Calculated properties

formula  symmetry  method  remark  result  measured
Ba2YbWO6  No. 225  r²SCAN  -  modulus of rigidity (G) 80 GPa; Young's modulus (Y) 202 GPa  -
Heusler Au2MnAl  -  r²SCAN  -  maximum atomic magnetic moment μ_max 4.09 μ_B; μ_0M 0.74 T; magnitude of the spin polarisation of the Fermi-level density of states 31 %  saturation magnetisation = 0.406 T (low temperature, T to 0 K)
Rb3AgO2  No. 72  r²SCAN  -  enthalpy of formation -0.96 eV per atom  -
SrHgF4  I41/amd  r²SCAN  -  ρ 6.63 g/cm³; cohesion energy 3.88 eV per atom  -
ZnVO3  No. 63  PBE+U  the magnetic order is undecided  maximum atomic magnetic moment μ_max 0.73 μ_B; μ_0M 0.16 T; energy change from FM to the most stable non-FM ordering 0.0 meV per magnetic atom  -
ordered K2W0.5Mo0.5TcO6  No. 141  r2SCAN+rVV10  -  ρ 5.73 g/cm³; E_compound − E_competing phases 0 meV/atom; cohesion energy 5.44 eV per atom  -
ordered Mg0.6Cd0.4S  No. 5  r²SCAN  -  electronic contribution to the dielectric constant from r2SCAN 4.35  -
UHfN2  No. 166  HSE06  -  magnetization M 0.56 μ_B/atom  -
SrSi2  No. 59  r²SCAN  -  mean atomic volume 23.1 Å³ per atom  SrSi2 (P4332): volume = 23.26 Å³/atom (diffraction)
TlPdSb2O8  No. 71  r²SCAN  -  mean atomic volume 12.5 Å³ per atom  -
CrVTe2I  No. 62  r2SCAN+rVV10  -  energy change from FM to the most stable non-FM ordering 11 meV per magnetic atom  -
YCo4Ni  No. 191  r²SCAN  -  ρ 7.75 g/cm³; DOS(E_F) 0.793 per eV per atom  -
ordered Cs0.5Rb0.5Au  No. 164  PBE  -  ρ 5.29 g/cm³; E_compound − E_competing phases 34 meV/atom; cohesion energy 2.16 eV per atom  -
alpha-MgAgSb  -  r²SCAN  -  magnetization M 0.00 μ_B/atom  -
TmIr3B2  P6/mmm  PBE  -  enthalpy of formation -0.68 eV per atom  -
Li3BiF6  P21/m  HSE06  -  calculated smallest direct gap 6.57 eV  -